How well do first-principles methods describe Na3BO3 (P21/c)?

Volume. In the lab it is 12.18 Å³/atom (diffraction). Calculations give 11.92 Å³/atom with DFT (r2SCAN), 11.15 Å³/atom with r2SCAN+rVV10 and 11.98 Å³/atom with DFT-PBEsol.